{"formula": "KN3", "sg": "P4/mmm", "experiment": "KN3 (I4/mcm): highest zone-centre phonon = 2030 cm⁻¹ (powder, IR spectroscopy)", "xc": "PET-OMAD-S (machine-learned potential)", "remark": "without LO-TO splitting", "ω_max(Γ) [cm-1]": 2153}
{"formula": "ordered Ge0.75Si0.25", "sg": "R-3m, #166", "case": "+0.5% biaxial strain parallel to (0001)", "xc": "Tersoff (force field)", "remark": "without LO-TO splitting", "ω_max(Γ) [cm-1]": 496}
{"formula": "PbSi4C3Ge2", "sg": "P3m1, #156", "xc": "GFN1-xTB (tight binding)", "remark": "without LO-TO splitting", "ω_max(Γ) [cm-1]": 666}
{"formula": "HgMgS2", "sg": "P63mc", "xc": "PET-OMAD-S (machine-learned potential)", "remark": "without LO-TO splitting", "ω_max(Γ) [cm-1]": 371}
{"formula": "RuAl2", "sg": "I4/mmm, #139", "case": "under an applied pressure of 5 GPa", "xc": "DFT-PBEsol", "remark": "without LO-TO splitting", "ω_max(Γ) [cm-1]": 464}
{"formula": "InGaPAs", "sg": "P3m1, #156", "xc": "DFT-PBEsol", "remark": "without LO-TO splitting", "ω_max(Γ) [cm-1]": 317}
{"formula": "chalcopyrite beryllium silicon nitride", "sg": "I-42d, #122", "case": "ε_[001] = -1.2%, uniaxial", "xc": "DFT-PBE", "remark": "without LO-TO splitting", "ω_max(Γ) [cm-1]": 872}
{"formula": "IrPtCoAl3", "sg": "P4mm, #99", "xc": "MACE-MPA-0 (machine-learned potential)", "remark": "doubtful: it relaxed to a cell whose proportions differ from the given one's by over 8%; without LO-TO splitting", "ω_max(Γ) [cm-1]": 363}
{"formula": "Li2RhAl", "sg": "F-43m, #216", "xc": "DFT-r2SCAN", "remark": "without LO-TO splitting", "ω_max(Γ) [cm-1]": 449}
{"formula": "CoCuCr4O8", "sg": "F-43m, #216", "xc": "MACE-MPA-0 (machine-learned potential)", "remark": "not the ground state; without LO-TO splitting", "ω_max(Γ) [cm-1]": 582}
{"formula": "PtAgCu2", "sg": "Pmm2, #25", "xc": "EAM (force field)", "remark": "without LO-TO splitting", "ω_max(Γ) [cm-1]": 242}
{"formula": "Ca3PVO7", "sg": "I4mm, #107", "xc": "PET-OMat-S (machine-learned potential)", "remark": "without LO-TO splitting", "ω_max(Γ) [cm-1]": 902}
{"formula": "HfZrS3Se", "sg": "P3m1, #156", "case": "ε_[0001] = +2%, uniaxial", "xc": "r2SCAN+rVV10", "remark": "without LO-TO splitting", "ω_max(Γ) [cm-1]": 335}
{"formula": "zinc-blende ZnS", "sg": "F-43m", "case": "-3.6% biaxial strain in the (001) plane", "experiment": "unstrained ZnS (F-43m): highest zone-centre phonon = 277.5 cm⁻¹ (16 K, Raman scattering)", "xc": "DFT (LDA)", "remark": "without LO-TO splitting", "ω_max(Γ) [cm-1]": 319}
{"formula": "W2MoSi6", "sg": "C222, #21", "case": "+2.4% biaxial strain parallel to (100)", "xc": "DFT-PBE", "remark": "without LO-TO splitting", "ω_max(Γ) [cm-1]": 392}
{"formula": "VSe2 (vanadium diselenide)", "case": "2D slab, in-plane εxx = εyy = +1.6%", "xc": "DFT-PBEsol", "remark": "not the ground state; without LO-TO splitting", "ω_max(Γ) [cm-1]": 354}
{"formula": "ordered In0.5Ga0.5Te", "case": "2D slab", "xc": "PET-OMAD-S+D3(BJ) (machine-learned potential)", "remark": "without LO-TO splitting", "ω_max(Γ) [cm-1]": 248}
{"formula": "W2Pt", "sg": "Fm-3m", "case": "on the lattice of W2Ni", "xc": "EAM (force field)", "remark": "without LO-TO splitting", "ω_max(Γ) [cm-1]": 190}
{"formula": "Mn2Co4InAl", "sg": "R-3m, #166", "xc": "MACE-MPA-0 (machine-learned potential)", "remark": "without LO-TO splitting", "ω_max(Γ) [cm-1]": 346}
{"formula": "PtPd2NiSi4", "sg": "Pm", "xc": "PET-OMat-S (machine-learned potential)", "remark": "without LO-TO splitting", "ω_max(Γ) [cm-1]": 404}
{"formula": "KLiTe", "sg": "P4/nmm, #129", "case": "-1.5% biaxial strain parallel to (001)", "xc": "DFT-PBEsol", "remark": "without LO-TO splitting", "ω_max(Γ) [cm-1]": 340}
{"formula": "CuCd2GaTe4", "sg": "Cm, #8", "xc": "MACE-MPA-0 (machine-learned potential)", "remark": "without LO-TO splitting", "ω_max(Γ) [cm-1]": 181}
{"formula": "CuAu-I ordered In0.5Ga0.5As", "sg": "P-4m2, #115", "case": "ε_[110] = +2%, uniaxial", "xc": "PET-OMat-S (machine-learned potential)", "remark": "without LO-TO splitting", "ω_max(Γ) [cm-1]": 226}
{"formula": "NbMoC2", "sg": "P4/mmm, #123", "xc": "DFT-PBEsol", "remark": "without LO-TO splitting", "ω_max(Γ) [cm-1]": 598}
{"formula": "CaFeOS", "sg": "Pmmm, #47", "xc": "MACE-MPA-0 (machine-learned potential)", "remark": "without LO-TO splitting", "ω_max(Γ) [cm-1]": 353}
{"formula": "SiC (silicon carbide)", "sg": "P63/mmc, #194", "case": "under an applied pressure of 2 GPa", "experiment": "SiC (3C (zinc blende), F-43m) at ambient pressure: highest zone-centre phonon = 797.5 cm⁻¹ (292 K, FTIR reflectance)", "xc": "GFN1-xTB (tight binding)", "remark": "without LO-TO splitting", "ω_max(Γ) [cm-1]": 905}
{"formula": "Be (beryllium)", "sg": "P63/mmc, #194", "case": "biaxially strained by +1.6% in the (0001) plane, cell otherwise fixed", "xc": "PET-OMAD-S (machine-learned potential)", "remark": "without LO-TO splitting", "ω_max(Γ) [cm-1]": 681}
{"formula": "MgY4P4O", "sg": "P-43m, #215", "xc": "MACE-MPA-0 (machine-learned potential)", "remark": "without LO-TO splitting", "ω_max(Γ) [cm-1]": 484}
{"formula": "BaHg", "sg": "Pm-3m", "xc": "MACE-MPA-0 (machine-learned potential)", "remark": "without LO-TO splitting", "ω_max(Γ) [cm-1]": 62}
{"formula": "rock-salt LaS", "sg": "Fm-3m", "xc": "PET-OMat-S (machine-learned potential)", "remark": "without LO-TO splitting", "ω_max(Γ) [cm-1]": 251}
{"formula": "ordered In0.5Al0.5Sb", "sg": "R3m, #160", "case": "+1.5% biaxial strain parallel to (0001)", "xc": "MACE-MPA-0 (machine-learned potential)", "remark": "without LO-TO splitting", "ω_max(Γ) [cm-1]": 285}
{"formula": "TiRu2Al", "sg": "P4/mmm, #123", "case": "ε_[001] = +3%, uniaxial", "xc": "SevenNet-0 (machine-learned potential)", "remark": "without LO-TO splitting", "ω_max(Γ) [cm-1]": 324}